Simulation summary

| Compound | Space group | Case | Method | Remark | Result | observed |
|---|---|---|---|---|---|---|
| HfTa<sub>3</sub>C<sub>2</sub>N<sub>2</sub> | P3m1, trigonal | - | DFT (PBEsol) | - | E<sub>f</sub> -0.8 eV atom⁻¹ | - |
| BaAgGa<sub>3</sub> | I-4m2, tetragonal | - | vdW-DF2 | - | E<sub>f</sub> -0.4 eV atom⁻¹ | - |
| ordered Mg<sub>0.5</sub>Hg<sub>0.25</sub>Zn<sub>0.25</sub>Te<sub>0.75</sub>S<sub>0.25</sub> | Cm, monoclinic | - | r2SCAN+rVV10 | doubtful: it includes the strain energy of another functional's geometry | E<sub>f</sub> -0.8 eV atom⁻¹ | - |
| Ta<sub>5</sub>Si | P2/m, monoclinic | - | PET-OMat-S (machine-learned potential) | doubtful | volume per atom 17 Å³ per atom | - |
| CsNaSe | P-6m2 | on the lattice of CsNaS | r2SCAN meta-GGA | - | average distance from each atom to its closest neighbor 3.045 angstrom; average of the 3 shortest interatomic distances from the Se site 2.707 angstrom | - |
| ordered Ba<sub>2</sub>Mg<sub>1.5</sub>Zn<sub>0.5</sub>Al | Cm, monoclinic | - | PET-OMat-S (machine-learned potential) | - | volume per atom 34 Å³ per atom | - |
| wurtzite ZnTe | P63mc | +1.5% uniaxial strain along [11-20] | Stillinger-Weber (force field) | - | volume per atom 29 Å³ per atom | unstrained ZnTe (P63mc): volume 27.59 Å³/atom (diffraction) |
| MnAl<sub>4</sub> | Im-3m, cubic | - | TPSS | - | net magnetic moment μ 0.0 μ_B/atom | - |
| Li<sub>2</sub>ZrCl<sub>6</sub> | R-3, rhombohedral | - | r2SCAN+D3(BJ)-ATM | doubtful | m<sub>e</sub>* 3.26 m0 | - |
| UNBr | P4/nmm | - | PBEsol+SOC | doubtful | density of states N(E) averaged over approximately E<sub>F</sub> ± 0.2 eV 1.214 states/eV per atom | - |
| PdPtSn<sub>4</sub> | P4/mmm, tetragonal | - | DFT (PBEsol) | - | E<sub>f</sub> -0.5 eV atom⁻¹ | - |
| NbCo<sub>3</sub>Si<sub>4</sub> | R3, rhombohedral | - | MACE-MPA-0 (machine-learned potential) | - | E<sub>f</sub> -0.4 eV atom⁻¹ | - |
| Ba<sub>2</sub>MgH<sub>6</sub> | Fm-3m, cubic | - | r2SCAN meta-GGA | - | volume per atom 15 Å³ per atom | - |
| Pb<sub>3</sub>Ga<sub>3</sub>Ge<sub>2</sub>SbO<sub>14</sub> | P321, trigonal | - | r2SCAN meta-GGA | - | calculated bandgap 3.1 eV | - |
| TaO | Fm-3m, cubic | - | MS2 | - | density of states N(E) averaged over approximately E<sub>F</sub> ± 0.2 eV 0.629 states/eV per atom; average band velocity magnitude at E<sub>F</sub> 8.196 10⁵ m/s | - |
| MoPt<sub>3</sub>Cu<sub>2</sub> | P4/mmm, tetragonal | - | mBEEF | - | volume per atom 14 Å³ per atom | - |
| Pt5Au | Cmmm | - | HSE06 hybrid DFT | - | E<sub>f</sub> 0.0 eV atom⁻¹ | - |
| ordered Ti<sub>1.5</sub>Hf<sub>0.5</sub>In | P4/mmm, tetragonal | - | r2SCAN meta-GGA | doubtful | 300 K lattice-scattering resistivity along c 64.39 μΩ cm | - |
| NaBeSb | P4/nmm, tetragonal | - | PET-OMat-S+D3(BJ) (machine-learned potential) | - | elastic stiffness c44 17.95 GPa; Hill-averaged Poisson ratio 0.290; longitudinal wave speed c<sub>L</sub> in a polycrystal 4.106 km/s; transverse elastic wave velocity in the polycrystal 2.233 km/s; Debye temperature derived from elastic moduli 271.8 K | - |
| LiIrTe<sub>2</sub> | P-3m1, trigonal | - | SevenNet-l3i5 (machine-learned potential) | - | incompressibility 39 GPa | - |
| Be | P6<sub>3</sub>/mmc, hexagonal | - | DFT (PBEsol) | - | incompressibility 124 GPa | bulk modulus 117 GPa (compressibility) |
| ordered CdGeAs<sub>0.5</sub>P<sub>1.5</sub> | C2, monoclinic | under uniaxial strain of -1% in the [100] direction | HSE06 hybrid DFT | - | lowest zone-center optical phonon frequency (negative if imaginary) 60.89 cm⁻¹ | - |
| KClF6 | R-3 | +1.5% uniaxial strain along [11-20] | r2SCAN+D3(BJ) | - | E<sub>strained</sub> − E<sub>unstrained</sub> 0.313 meV per atom; axial stress under uniaxial loading (tensile positive) 0.479 GPa | - |
| HfZrV2Si2 | I4mm | - | MS0 | - | density of states N(E) averaged over approximately E<sub>F</sub> ± 0.2 eV 0.507 states/eV per atom | - |